Simulation summary

B2 RuAl (Pm-3m) by optB88-vdW → average volume per atom 13.6 Å³ per atom; vs experimental value: volume 13.39 Å³/atom (diffraction)
PtGeSe2Te2 (No. 2) by rVV10 → polycrystalline shear wave velocity 1.647 km s⁻¹, elastic Debye temperature θD 187.7 K
CsBaP (No. 129) by r2SCAN0 → theoretical min. direct gap 2.326 eV
Ga3PAsSb (No. 8) by r2SCAN → formation energy -0.37 eV/atom
Nb5Ru (No. 65) by PBEsol → density of states within about 0.2 eV of the Fermi energy 0.734 states/eV per atom, shear modulus (VRH average) 71.86 GPa, Young's modulus (Voigt–Reuss–Hill average) 193.4 GPa, Poisson's ratio νH in the Hill approximation 0.346, aggregate compressional wave velocity VP 5.704 km s⁻¹, polycrystalline shear wave velocity 2.770 km s⁻¹
ScInAl2N4 (No. 115), under 5 GPa pressure by SevenNet-0 (machine-learned potential) → softest optical mode frequency at q = 0 (negative if unstable) 118.5 1/cm
ZrTa5 (No. 65) by LDA → average volume per atom 17.8 Å³ per atom
K3InBr4 (I4/mmm), +2.4% biaxial strain in the (001) plane by PBEsol → average volume per atom 36.3 Å³ per atom
BaSbBiO6 (No. 149) by PET-MAD-S 1.6+D3(BJ) (machine-learned potential) → incompressibility 88 GPa
AlBP2 (No. 8) by r2SCAN → aggregate compressional wave velocity VP 9.207 km s⁻¹, polycrystalline shear wave velocity 5.541 km s⁻¹, elastic Debye temperature θD 726.6 K
AuIrS2 (No. 166), uniaxial strain ∥ [0001]: -1% by HSE06 → average volume per atom 19.2 Å³ per atom
AgCuAl (No. 40) by r2SCAN → e-ph coupling constant 0.312, electron mean free path at 300 K 17.93 nm
AlB3N4 (P-4m2), +1.5% uniaxial strain along [110] by vdW-DF3-opt1 → total energy per atom referenced to zero strain 2.245 meV/atom, σ (uniaxial, tension positive) 7.099 GPa
CoNi2 (No. 139), -0.5% (001) biaxial strain by LDA → density of states within about 0.2 eV of the Fermi energy 1.004 states/eV per atom, average Fermi velocity 3.397 10⁵ m/s, spin polarization near the Fermi level -69.34 %, largest atomic spin magnetic moment 1.772 μ_B
CoNi2Cu (P4/mmm) by PBEsol → density of states within about 0.4 eV of the Fermi energy 0.984 states/eV per atom, spin polarization near the Fermi level -54.18 %, largest atomic spin magnetic moment 1.692 μ_B
Be4Se3O (No. 215) by WC (remark: doubtful: it includes the strain energy of another functional's geometry) → energy relative to the composition-weighted average of BeSe and BeO in their F-43m forms 252.9 meV/atom
RhCu2Zn3 (No. 123) by PBEsol → softest optical mode frequency at q = 0 (negative if unstable) 106.7 1/cm, ab-plane electron-phonon resistivity at 300 K 7.245 micro-ohm cm, phonon-limited resistivity along the c axis at 300 K 7.365 micro-ohm cm, e-ph coupling constant 0.258, electron mean free path at 300 K 14.15 nm
CsIO3 (R3m) by rSCAN → average volume per atom 20.2 Å³ per atom; vs experimental value: volume 20.37 Å³/atom (296 K, diffraction)
CsCaSb (No. 129) by r2SCAN → reciprocal of the direction-averaged inverse hole effective mass 2.542 m_e
ZrNiCuAl (No. 164) by PBEsol → formation energy -0.52 eV/atom
SrPbCdO2Br2 (No. 8), keeping the BaPbCdO2Br2 lattice by vdW-DF-C09 → theoretical min. direct gap 2.732 eV
GaSc2AlN4 (Pmmm) by HSE06 → formation energy -1.26 eV/atom
wurtzite zinc telluride (No. 186), under 1 GPa pressure by TASK → theoretical min. direct gap 2.708 eV; vs experimental value: ZnTe (P63mc): band gap 2.3 eV (nanostructure, micro-photoluminescence of single nanowires at room temperature)
NaCdCl3 (Pm-3m) by WC → theoretical bandgap energy 1.73 eV